Q: What does LDA give for WMoN2 [P3m1]?
A: The volume per atom is 11.4 Å³ per atom.

Q: What does PBE+D3(BJ) give for a two-dimensional structure of monoclinic SnTiS4 [P2/m] (1 layer thick)?
A: The EA is 6.28 eV.

Q: What does HSE06@PBE give for a neutral Ge interstitial in Ge3Si3N8 [P-6] (28-atom cell)?
A: The calculated widest band gap in the vicinity of the Fermi level is 3.247 eV and the calculated E_gap (HOMO-LUMO) is 0.701 eV.

Q: What does r2SCAN give for the neutral point defect V_As in a sheet of BAs (32-atom supercell) (remark: doubtful)?
A: The maximum local spin moment is 0.420 μ_B.

Q: What does PBEsol give for monoclinic ordered AlAs0.2Sb0.8 [Cm]?
A: The cell length a is 7.412 angstrom, the lattice constant b is 4.299 angstrom, the lattice parameter c is 17.64 angstrom, the density is 4.157 g/cm^3, the average nearest-neighbor distance is 2.599 angstrom and the average distance from Sb to its 4 nearest neighbors is 2.645 angstrom.

Task: estimate the LDA result for hexagonal ordered W0.5Mo0.5Se2 [P-6m2].
Answer: calculated widest band gap in the vicinity of the Fermi level 0.737 eV and calculated E_gap (HOMO-LUMO) 0.737 eV
When W0.5Mo0.5Se2 (monolayer, P63/mmc) is measured, the optical gap is 1.57 eV (monolayer, 300 K, photoluminescence).

Q: What does SevenNet-l3i5 (machine-learned potential) give for cinnabar HgTe?
A: The E_form is -0.12 eV per atom.
In experiments on HgTe (F-43m), the formation enthalpy is -7.6 kcal/mol (298 K).

Task: estimate the PBEsol result for a B3 ZnO(110) slab (film thickness 11.3 Å).
Answer: calculated direct band gap 1.053 eV
Experimentally, bulk ZnO (zinc blende, F-43m) has a band gap of 3.27 eV.

Task: estimate the PET-OMat-S (machine-learned potential) result for triclinic Nb3Ta3P2N4 [P1].
Answer: E_form -0.77 eV per atom

Task: estimate the PBEsol result for the neutral point defect V_F (next to 1 Ca, 6 F and 3 Pb) in rhombohedral PbCaF4 [R-3m] (in-plane biaxial strain of -1%, (0001) orientation (pseudocubic {111}), 24-atom simulation cell, elemental phases as reference).
Answer: formation energy 5.07 eV

Task: estimate the PBEsol result for a tetragonal SnNiCoSi(110) slab [P4mm] (film thickness 4.5 Å).
Answer: workfunction 4.59 eV

Task: estimate the PBE result for an AlSb(110) slab (film thickness 8.7 Å) (remark: doubtful: it includes the strain energy of another functional's geometry).
Answer: surface energy σ 0.54 J/m2